Computed values

Sc4ZrRh5 (space group P4/mmm) was studied in HSE03, where its calculated energy gap equals 0.00 eV.
Within r²SCAN, a (100)-oriented surface of zirconium palladium hydride (Zr2PdH2) (space group No. 139) (film thickness 7.9 Å) is found to have a calculated energy gap of 0.00 eV.
Within HSE06, C4 O1 Ti5 (010) (space group No. 71) (film thickness 8.5 Å) is found to have a calculated energy gap of 0.00 eV.
Within optB88-vdW, intermetallic TaW4Ir5 (space group No. 123) is found to have a calculated energy gap of 0.00 eV.
Within LDA, Al3 Ga2 In1 Se3 Te3 (space group No. 8) is found to have a calculated energy gap of 1.11 eV.
ordered Hg0.5Zn0.5Te (100) (space group No. 33) (film thickness 7.7 Å) was studied in EV93, where its calculated energy gap equals 1.36 eV.
intermetallic Nb2V3Tl (space group No. 38) was studied in PBEsol, where its calculated energy gap equals 0.00 eV.
intermetallic PdIn (space group No. 198) was studied in PBEsol, where its calculated energy gap equals 0.00 eV. When PdIn (B2, Pm-3m) is measured, the band gap is 0 eV (a metal, no gap).
ordered Ta0.5Nb0.5C (11-20) (space group No. 160) (film thickness 9.3 Å) was studied in PBEsol, where its calculated energy gap equals 0.00 eV.
Within r2SCAN+SOC, the (100) surface of Zr2PtSi2 (space group Immm) (7.6 Å film) is found to have a calculated energy gap of 0.00 eV.
Within HSE06, a (001)-oriented film of scandium zirconium nitride (Sc2Zr2N3) (thickness ≈ 11 Å, indices referred to the ordered cell) is found to have a calculated energy gap of 0.00 eV.
Within HSE06, Ag2 Ba2 Co1 O2 Se2 (space group No. 139) (remark: doubtful) is found to have a calculated energy gap of 1.42 eV. When Ag2 Ba2 Co1 O2 Se2 (I4/mmm) is measured, the band gap is 1.49 eV (optical).
ordered Mg0.5Cd0.5Se0.25Te0.75 (space group No. 6) was studied in DD-PBE0, where its calculated energy gap equals 2.22 eV.
Within HSE06, intermetallic TaAl (11-20) (space group No. 194) (film thickness 8.7 Å) is found to have a calculated energy gap of 0.00 eV. Experimentally, bulk TaAl (phase not stated) has a band gap of 0 eV (metallic, no gap).
Au2 Se4 Si1 Sr1 (100) (space group No. 23) (film thickness 16.4 Å) was studied in HISS, where its calculated energy gap equals 2.16 eV.
Within HSEsol, a (001)-oriented surface of potassium uranium oxide (K2UO4) (space group No. 139) (film thickness 19.8 Å) is found to have a calculated energy gap of 3.94 eV.
The (101) surface of Y2Ti2O5S2 (space group I4/mmm) (11.1 Å film) was studied in HSE06, where its calculated energy gap equals 2.13 eV. As measured, bulk Y2Ti2O5S2 (Ruddlesden-Popper type layered perovskite, tetragonal, I4/mmm) has a band gap of 1.9 eV (powder, UV-vis diffuse reflectance spectroscopy).
intermetallic Au6InBi5 (space group No. 155) was studied in r²SCAN, where its calculated energy gap equals 0.00 eV.
A (100)-oriented surface of titanium vanadium oxide (Ti2VO6) (space group No. 58) (film thickness 9.3 Å) was studied in r²SCAN, where its calculated energy gap equals 0.26 eV.
Within HSE06+D3, a free-standing 2D crystal of ordered Hf0.5Ti0.5S2 (space group No. 12) (4 layers thick) is found to have a calculated energy gap of 1.17 eV.
Within PBEsol, a (100)-oriented surface of scandium zirconium tantalum oxide (ScZrTaO6) (space group No. 102) (film thickness 7.2 Å) is found to have a calculated energy gap of 3.34 eV.
intermetallic AuAg3 (space group No. 63) was studied in BLYP, where its calculated energy gap equals 0.00 eV.
Within HSE06, a (10-10)-oriented surface of hafnium molybdenum nitride (HfMo2N3) (space group No. 182) (film thickness 8.7 Å) is found to have a calculated energy gap of 0.00 eV.
Within HSE03, 1T-PdSe2 (space group No. 164) is found to have a calculated energy gap of 0.00 eV. When PdSe2 (Pbca) is measured, the band gap is 0.4 eV (powder, resistivity).
Within HSE06, the (11-20) surface of MgPbSnS3 (space group P3m1) (5.9 Å film) is found to have a calculated energy gap of 0.74 eV.
Within PBEsol, a (110)-oriented film of intermetallic Ti2NbRu3 (slab thickness ca. 9 Å, Miller indices {110} in the underlying cubic lattice, Ir substitution at the outermost Ru positions) is found to have a calculated energy gap of 0.00 eV.
The (010) surface of Cu5Sb (space group C2/m) (5.6 Å film) was studied in EV93, where its calculated energy gap equals 0.00 eV.
Co3Si2Ge2 (space group Cm) was studied in r²SCAN, where its calculated energy gap equals 0.00 eV.
SrRhCoAs2 (space group I-4m2) was studied in HSE06, where its calculated energy gap equals 0.00 eV.
intermetallic Fe5Rh3 (space group No. 229) was studied in WC, where its calculated energy gap equals 0.00 eV.
ordered In0.5Ga0.5S0.5Se0.5 (110) (space group No. 31) (film thickness 11.8 Å) was studied in HSEsol (remark: doubtful: the cells may differ in a second way, such as a distortion that only some of them made, so their differences needn't come from the stated change), where its calculated energy gap equals 2.28 eV.
The (100) surface of TaNb2Ge2 (space group P4/mbm) (3.4 Å film) was studied in r²SCAN, where its calculated energy gap equals 0.00 eV.